Calculated properties

| Formula | Symmetry | Case | Theory | Remark | Result | experimental value |
|---|---|---|---|---|---|---|
| Sn | - | (110) thin film, about 8 Å thick, with germanium in place of the outermost tin | DFT-HSE06 | doubtful | density of states within about 0.2 eV of the Fermi level 0.384 states/eV per atom | - |
| Ta$_{4}$Ni$_{3}$PtSi$_{4}$ | P-43m | - | DFT (LDA) | - | density of states within about 0.4 eV of the Fermi level 0.847 states/eV per atom | - |
| Y$_{2}$Sc$_{3}$InN$_{6}$ | P3m1 | P$_{N}$ (site 2 of 6), 1 out of 18 | DFT-HSE06 | - | calculated widest gap near the Fermi level 1.109 eV; calculated gap between filled and empty levels 1.109 eV | - |
| HfZr$_{4}$Se$_{10}$ | C2/m | - | HSE06+D3 | - | calculated smallest direct gap 1.102 eV | - |
| Au$_{5}$Sn | R32 | Co$_{Sn}$, 1 out of 4 | rev-vdW-DF2 | doubtful: it includes the strain energy of another functional's geometry | substitution energy 1.42 eV | - |
| (100)-oriented Rb$_{2}$CuTaS$_{4}$ surface | Fddd | 5.5 Å thick | DFT-r2SCAN | - | mean distance to the nearest neighbour 2.495 Å; distance between the film's outermost nuclei 6.075 Å; shortest distance between two atoms 2.156 Å | - |
| CoAsS | Pca21 | (010) surface, 5.5 Å film | HSEsol | - | calculated band gap 1.22 eV | bulk CoAsS (cobaltite, Pca21): band gap 0.5 eV |
| Pd$_{3}$Sn$_{2}$S$_{2}$ | I2$_{1}$3 | - | r²SCAN+D3(BJ) | - | density of states within about 0.4 eV of the Fermi level 0.329 states/eV per atom | - |
| Ru$_{4}$Co$_{5}$Ir$_{3}$ | C2 | - | DFT-r2SCAN | - | density of states within about 0.4 eV of the Fermi level 1.189 states/eV per atom; energy of mixing from RuCo2 and RuIr2 in the Immm structure -10.00 meV/atom | - |
| BiAs$_{2}$S$_{4}$ | P1 | Ge$_{Bi}$ (site 1 of 2), 1 out of 4 | DD-r²SCANH | - | calculated gap between filled and empty levels 0.896 eV; net spin moment of the cell 1 μB; largest spin moment on one atom 0.177 μB | - |
| ScNi$_{6}$P$_{4}$ | P-6m2 | - | HISS | - | density of states within about 0.4 eV of the Fermi level 0.275 states/eV per atom | - |
| Fe5CoNi2 | P2/m | far pair | DFT-r2SCAN | - | density of states within about 0.4 eV of the Fermi level 0.648 states/eV per atom; spin polarisation near the Fermi level -57.89 %; net spin moment of the cell 34.77 μB; largest spin moment on one atom 2.942 μB; interaction energy of the pair (negative for attraction) -0.008 eV | - |
| MnCo2Pt5 | Fmm2 | - | PBEsol+DMFT | - | largest lasting moment of a d shell in the paramagnet 3.966 μB; largest instantaneous moment of a d shell 4.072 μB | - |
| CaV$_{2}$O$_{4}$ | Cmcm | - | DFT-r2SCAN | - | density of states within about 0.4 eV of the Fermi level 0.400 states/eV per atom; spin polarisation near the Fermi level 99.30 %; largest spin moment on one atom 1.608 μB | CaV2O4 (monoclinic distorted CaFe2O4-type, P21/c): ordered moment 1.01 μB (single crystal, for V, 6 K, single-crystal neutron diffraction) |
| (110)-oriented La$_{2}$AsTe surface | P4/mmm | 9.4 Å thick | DFT-HSE06 | doubtful | density of states within about 0.2 eV of the Fermi level 0.252 states/eV per atom | - |
| (101)-oriented NdZnAsO surface | P4/nmm | 3.6 Å thick | DFT-HSE06 | - | magnetic moment 0.75 μB/atom | - |